- OsRh2Na5O8 (space group C2/m): DFT (r2SCAN) V/N 11 A^3/atom
- Al2Pd3Ca (space group P6/mmm): DFT (r2SCAN) V/N 18 A^3/atom
- V2TaSi (space group P42/mmc): DFT (r2SCAN) V/N 14 A^3/atom
- PbSmCa2N (space group P4/mmm): DFT (PBE) V/N 24 A^3/atom
- TaBaSe3 (space group P63/mmc): r²SCAN+rVV10 V/N 26 A^3/atom
- tetragonal YLiO2: DFT (PBE) V/N 13 A^3/atom; vs experimental value: YLiO2 (P21/c): volume 12.87 Å³/atom (diffraction)
- Nb3YO6 (space group Immm): DFT (r2SCAN) V/N 12 A^3/atom
- H3OYF4 (space group Cc): DFT (PBE) V/N 11 A^3/atom
- Ti2La3N6 (space group I4/mmm): DFT (r2SCAN) V/N 15 A^3/atom
- VHgLiO4 (space group P1): DFT (r2SCAN) V/N 14 A^3/atom
- NiCsClF2 (space group Ama2): r²SCAN+U+rVV10 V/N 21 A^3/atom
- Al3Co5Zr3 (space group P3m1): DFT (PBE) V/N 15 A^3/atom
- Mg5B6O14 (space group C2/c): PBE0 V/N 10 A^3/atom
- Al3Pd2Np (space group P6/mmm): DFT (PBE) V/N 18 A^3/atom
- NiCoW2Si2 (space group C2/m): DFT (r2SCAN) V/N 12 A^3/atom
- U2PbO4Cl4 (space group P2/m): r²SCAN+rVV10 V/N 23 A^3/atom
- PdSeS (space group Pca21): vdW-DF3-opt2 V/N 20 A^3/atom
- CoK2Cl6 (space group Fm-3m): r²SCAN+U V/N 25 A^3/atom
- NiYSr8 (space group R-3m): DFT (r2SCAN) V/N 49 A^3/atom
- Mn3Li3K2O8 (space group C2): r²SCAN+U V/N 15 A^3/atom
- CoNaPO4 (space group Pc): DFT (PBE) V/N 14 A^3/atom; vs experimental value: CoNaPO4 (P21/c): volume 13.75 Å³/atom (150 K, diffraction)
- Nb2LiO4 (space group Pnnm): DFT (r2SCAN) V/N 11 A^3/atom
- CaGeOsO5 (space group C2/c): DFT (PBEsol) V/N 12 A^3/atom
- Bi6ScBa2 (space group Fm-3m): r²SCAN+rVV10 V/N 34 A^3/atom
- NaOsO3 (space group Pnma): DFT (r2SCAN) V/N 11 A^3/atom
- WO3 (space group P212121): r²SCAN+D4 V/N 12 A^3/atom; vs experimental value: WO3 (P21/c): volume 13.22 Å³/atom (diffraction)
- Er3O4Br (space group Cmcm): DFT (PBE) V/N 17 A^3/atom
- Lu6Co2Sn (space group Immm): DFT (r2SCAN) V/N 23 A^3/atom
- Pb2BaF6 (space group P-62m): HSEsol V/N 16 A^3/atom
- Co4Fe3Si (space group Im-3m): DFT (r2SCAN) V/N 11 A^3/atom
- TiZn3Ga2 (space group P4/nmm): DFT (r2SCAN) V/N 15 A^3/atom
- RbTiO2F (space group P4/mmm): r²SCAN+rVV10 V/N 13 A^3/atom